Simulation summary

- Zn3S2Se in No. 9: Stillinger-Weber (force field) cell volume per atom 21.0 Å^3/atom
- TiTa3Co8 in No. 115: DFT-PBEsol cell volume per atom 12.2 Å^3/atom
- CdZn3S2Te2 in No. 35, (010) in-plane biaxial strain of +1%: DFT-r2SCAN cell volume per atom 25.6 Å^3/atom
- MgBi2SnO6 in Cm: SevenNet-0 (machine-learned potential) cell volume per atom 14.3 Å^3/atom
- Pb2Zn2SeSTe2 in No. 156: DFT-PBE cell volume per atom 34.1 Å^3/atom
- cubic perovskite lead metastannate: optB88-vdW cell volume per atom 14.2 Å^3/atom [experiment: PbSnO3 (Fd-3m): volume 15.39 Å³/atom (diffraction)]
- Co4GeSi3 in No. 4, +0.5% axial strain in the [001] direction: PET-OMat-S (machine-learned potential) cell volume per atom 11.3 Å^3/atom
- LuNi2Ge2 in I4/mmm: PET-OMat-S (machine-learned potential) cell volume per atom 15.7 Å^3/atom